Computed values

Compound & Symmetry & Case & Method & Result & measured \\
\hline
CdSb-type zinc monoarsenide & - & uniaxial strain ε = -2.4% along [010] & HSE12s & theoretical E$_{gap}$ 0.96 eV & unstrained ZnAs (Pbca): band gap 0.9 eV (diffuse reflectance) \\
Y$_4$SbAs$_3$ & Pm$\bar{3}$m & - & vdW-DF-C09 & cell volume per atom 25.2 A^3/atom & - \\